DFT results

Pb<sub>2</sub>ZrTiO<sub>6</sub> (space group P4mm) by r²SCAN0 → theoretical VBM–CBM gap 4.77 eV
perovskite SrVO<sub>3</sub>, (111) plane strained biaxially by +1% by DFT-PBE → theoretical VBM–CBM gap 0.00 eV
LaLuO<sub>3</sub> (space group P3m1) by GW (G₀W₀@PBE) (remark: doubtful: the k-points may have missed a band edge, or a crossing of bands) → theoretical VBM–CBM gap 4.69 eV [experiment: LaLuO3 (Pnma): optical gap 5.6 eV (at an unstated temperature, on a single crystal)]
Al<sub>4</sub>PSb<sub>3</sub> (space group P-4m2) by HSE06@PBE → theoretical VBM–CBM gap 1.40 eV